1. AgAsSe2 (space group R-3m): B3LYP calculated direct gap Eg^dir 1.47 eV [observed: AgAsSe2 (rocksalt (B1), Fm-3m): band gap 0.9 eV]
2. La₃CuGeSe₇ (space group P6₃): LAK calculated direct gap Eg^dir 1.81 eV [observed: band gap 2.0 eV (hexagonal, approximate value)]
3. iridarsenite (IrAs₂), based on the r2SCAN crystal structure: CAM-B3LYP calculated direct gap Eg^dir 3.84 eV
4. chalcostibite CuSbS₂, geometry: r2SCAN-rVV10: r2SCAN0 calculated direct gap Eg^dir 2.49 eV [observed: smallest direct gap 1.45 eV (powder, diffuse reflectance)]
5. Tl₃AsS₄ fangite, geometry: r2SCAN-rVV10: DD-r2SCANH with spin-orbit coupling calculated direct gap Eg^dir 2.42 eV [observed: band gap 1.8 eV]
6. double perovskite La₂MgTiO₆: revTPSS calculated direct gap Eg^dir 3.35 eV
7. α-CsCl, geometry: r2SCAN-rVV10: DD-RSH-CAM with spin-orbit coupling calculated direct gap Eg^dir 8.56 eV [observed: band gap 8.2 eV]
8. Cs₂CuCl₄ (space group Pnma): vdW-DF3-opt2 calculated direct gap Eg^dir 0.28 eV
9. K2AgVS4 (space group Fddd), on the r2SCAN+rVV10 structure: G0W0 from r2SCAN calculated direct gap Eg^dir 2.73 eV
10. TiBr2 (space group P-3m1): B3LYP (remark: it relaxed far from the starting structure) calculated direct gap Eg^dir 3.16 eV
11. rock-salt NaBr (space group Fm-3m), on the r2SCAN+rVV10 structure: LC-ωPBE calculated direct gap Eg^dir 10.59 eV [observed: band gap 7.5 eV (NaCl structure)]
12. SnP₂S₆ (space group R3), geometry: r2SCAN-rVV10: QSGW with the vertex calculated direct gap Eg^dir 2.85 eV
13. KVO₃ (space group Pbcm): PBE+U calculated direct gap Eg^dir 3.13 eV [observed: band gap 3.1 eV (powder, 295 K, diffuse reflectance)]
14. K2Te (space group Fm-3m), on the r2SCAN+rVV10 structure: G0W0 from r2SCAN calculated direct gap Eg^dir 4.07 eV
15. KSb₅S₈ (space group Pc): B3LYP (remark: it relaxed far from the starting structure) calculated direct gap Eg^dir 2.92 eV [observed: optical gap 1.82 eV (crystalline)]
16. Tl2SnS3 (space group C2/m): HSE06+D3 calculated direct gap Eg^dir 1.51 eV [observed: band gap 1.44 eV (monoclinic)]
17. double perovskite Sr₂YTaO₆: BLYP calculated direct gap Eg^dir 3.89 eV [observed: band gap 4.7 eV (powder, diffuse reflectance)]
18. gamma-LiAlO₂: HSEsol calculated direct gap Eg^dir 6.53 eV
19. NaIn(TeO₃)₂ (space group Pbca), based on the r2SCAN crystal structure: CAM-B3LYP calculated direct gap Eg^dir 7.37 eV
20. CsCl-type CsI, geometry: r2SCAN-rVV10: G0W0 from r2SCAN calculated direct gap Eg^dir 6.42 eV [observed: band gap 6.3 eV (B2 (CsCl-type))]
21. KBaB₅O₉ (space group P2₁/c): HSE calculated direct gap Eg^dir 6.71 eV
22. zinc blende InSb: HSEsol calculated direct gap Eg^dir 0.41 eV [observed: band gap 0.18 eV (cubic, 300 K)]
23. ErCl₃ (space group C2/m): optB88-vdW (remark: 4f levels left out) calculated direct gap Eg^dir 4.68 eV
24. YbCl2 (space group Pbca): PBE0 calculated direct gap Eg^dir 4.14 eV
25. cubic HgF₂: BLYP calculated direct gap Eg^dir 0.92 eV
26. α-Bi₂Te₃, geometry: r2SCAN-rVV10: evGW0 calculated direct gap Eg^dir 0.90 eV [observed: smallest direct gap 0.18 eV]
27. Cs2Cd3Te4 (space group Ibam): HSE calculated direct gap Eg^dir 2.42 eV [observed: band gap 2.45 eV (direct)]
28. SrAl2O4 (space group P21), on the r2SCAN structure: G0W0 from PBE calculated direct gap Eg^dir 7.09 eV [observed: band gap 6.5 eV]
29. BiVO₂(SeO₃)₂ (space group P2₁/c), based on the r2SCAN crystal structure: HSE06 with spin-orbit coupling calculated direct gap Eg^dir 3.67 eV
30. BaCuSeF (space group P4/nmm): r2SCAN+D3 calculated direct gap Eg^dir 1.72 eV [observed: band gap 3.0 eV (298 K, bulk sample, undoped)]
31. cubic VO, lattice parameters and atomic positions from r2SCAN+U: LC-ωPBE calculated direct gap Eg^dir 9.44 eV
32. LaSbS2Br2 (space group P21/c), on the r2SCAN+rVV10 structure: r2SCANh calculated direct gap Eg^dir 3.07 eV